1. rhombohedral Mg2N (R-3m): optB86b-vdW cell volume per atom 15 Å3/atom
2. monoclinic CaCo3O(PO4)3 (P2_1/m): r2SCAN+U cell volume per atom 12 Å3/atom
3. orthorhombic CdZnInOF5 (Cmm2): r2SCAN+rVV10 cell volume per atom 13 Å3/atom
4. orthorhombic BaMo3S6 (Amm2): DFT-r2SCAN cell volume per atom 23 Å3/atom
5. orthorhombic NaGaTe2 (Pmc2_1): DFT-r2SCAN cell volume per atom 35 Å3/atom
6. trigonal VBe2C2 (P-3m1): DFT-r2SCAN cell volume per atom 8 Å3/atom
7. orthorhombic RhO(OH) (Pnma), spin-paired calculation: r2SCAN+U cell volume per atom 9 Å3/atom
8. rhombohedral Sc2Al4WO12 (R-3): DFT-r2SCAN cell volume per atom 10 Å3/atom
9. monoclinic CaAl2O4 (P2_1/m): DFT-r2SCAN cell volume per atom 11 Å3/atom [experiment: CaAl2O4 (P21/c): volume 12.76 Å³/atom (diffraction)]
10. monoclinic TiO2 (C2/m): DFT-r2SCAN cell volume per atom 13 Å3/atom [experiment: TiO2 (P42/mnm): volume 10.38 Å³/atom (diffraction)]
11. monoclinic Pt3SeS2 (C2/c): DFT-r2SCAN cell volume per atom 20 Å3/atom
12. orthorhombic CsZnScS3 (Cmcm): r2SCAN+rVV10 cell volume per atom 25 Å3/atom